DFT results

According to r2SCAN, YNiBC (space group P4/nmm) has a B_0 of 169 GPa. At the the RPA on formation and cohesion (on r²SCAN's orbitals) level, η-AuSn₄ (space group Ccce) shows a RPA atomization energy per atom of 3.35 eV/atom. According to r2SCAN, Nd3Ag4Sn4 (space group Immm) has a shear modulus of 43 GPa and a tensile modulus of 109 GPa. At the r2SCAN level, Hf₂NiAl₃(11-23) surface (space group R-3m) (non-spin-polarized) shows a surface energy σ of 2.0 J m⁻². At the r2SCAN level, the (10-2) surface of CuIn3 (space group P21/m) shows a work function of 4.0 eV. At the HSE06 level, SbAs3Te6 (space group Cm) shows a calculated band gap of 0.7 eV. According to r²SCAN+rVV10, Ni4Pt5 (space group C2/m) has a density of 16.80 g/cm3, an energy relative to the most stable decomposition products of 41 meV atom⁻¹, an E_coh of 5.67 eV/atom and a density of states at the Fermi level of 1.07 per eV per atom. At the HSE06 level, Fe₈PtGa₇Te₈O₄₈ (space group P312) (remark: the magnetic order is undecided) shows a maximum magnetic moment on an individual atom of 4.13 Bohr magnetons and a J_s of 0.02 T. At the r2SCAN level, spinel zinc gallate (space group Fd-3m) shows a V/N of 10 A^3/atom. At the r2SCAN level, W₆Fe₆C (space group Fd-3m) shows a calculated band gap of 0.0 eV. According to r2SCAN, LuNi₄B (space group P6/mmm) has a density of 9.85 g/cm3, an energy relative to the most stable decomposition products of -21 meV atom⁻¹, an E_coh of 5.34 eV/atom and a density of states at the Fermi level of 0.39 per eV per atom. According to r2SCAN, Sr₂Pd₆As (space group C2/m) has a formation energy from the elements of -0.6 eV/atom. According to r2SCAN, Cu8NiGa7O16 (space group P1) has a V/N of 12 A^3/atom. At the r2SCAN level, Cr3GaC2 (space group P63/mmc) (no spin) shows a V/N of 10 A^3/atom. At the r2SCAN level, the (310) surface of Sc3Ni2 (space group P4/mbm) (no spin) shows a work function of 3.4 eV. At the r²SCAN+rVV10 level, Ta₃Te₂ (space group I4/mmm) shows an exfoliation energy normalised by in-plane area of 29.6 meV Å⁻² and an exfoliation energy excluding the vdW contribution of 8.43 meV Å⁻². According to r2SCAN, IrBe (space group Pm-3m) has a magnetic moment per atom of 0.0 μB/atom. According to HSE06, Lu3SbO7 (space group Cmcm) has a calculated direct gap E_g^dir of 4.96 eV. According to r²SCAN+rVV10, LiCaBi(210) surface (space group Pnma) has an E_vac − E_VBM of 4.2 eV. At the HSE06 level, SnWO4 (space group Pnna) shows a V/N of 14 A^3/atom. In the lab, it shows a volume of 13.65 Å³/atom (diffraction). According to G0W0 with spin-orbit coupling, InSbS (space group C2/m) has a calculated band gap of 1.6 eV. According to r2SCAN, interstitial nitrogen (Nᵢ) in Sc₃PS₂ (space group Immm) has a binding energy for single-N insertion of -0.48 eV, a partial atomic volume of a single added N atom of 11.5 Å^3 and a change in total magnetic moment of the cell on adding one N atom of 0.00 Bohr magnetons. According to r²SCAN+rVV10, the (111) surface of GeAsTe2 (space group P4/mmm) has a work function of 4.6 eV. According to r²SCAN+rVV10, the (311) facet of Cu (copper) has a work function of 4.5 eV. Measurements on the (311) surface of Cu (Fm-3m) find a work function of 4.42 eV ((311) face). According to HSE06, HfSeS (space group P3m1) has a calculated direct gap E_g^dir of 2.46 eV. According to r²SCAN+rVV10, Tb₄As₃Se (space group I4/mmm) has a Wulff shape elongation of 1.04, a flatness of the equilibrium crystal shape of 1, an average surface energy of the equilibrium crystal shape of 0.89 J m⁻², a formation energy of a 5 nm nanoparticle of -1.761 eV/atom, an equilibrium morphology sphericity of 0.81 and a {001} Wulff area fraction of 32.5 %. At the r2SCAN level, Ti₅TaC₃(100) surface (space group C2/m) (remark: on the Ti4Ta2C3 side of (100), next to Ta and Ti) shows an E_ads(dissociated H₂, adjacent fragments, r2SCAN) of -1.95 eV. According to r2SCAN, Zr₂TiN (space group Immm) has a specific surface energy of the easiest face in its most favourable termination of 1.87 J m⁻² and a WF of the most easily formed facet in its most stable termination of 3.21 eV. According to r2SCAN, MoRh₃ (space group Pm-3m) has a density of 11.96 g/cm3, an E_coh of 5.68 eV/atom and a density of states at the Fermi level of 0.91 per eV per atom. At the HSE06 level, vaterite-type gadolinium borate (space group C2/c) shows a calculated direct gap E_g^dir of 7.01 eV. At the the study of adsorption in HSE06+D4 (starting from r²SCAN+rVV10's structures) level, Ge₃Te₄(01-111) surface (space group R-3m) shows a HSE06-D4 adsorption energy of CO of -0.11 eV. According to r2SCAN, Ti₄AlSiN₂ (space group P-6m2) has a V/N of 13 A^3/atom.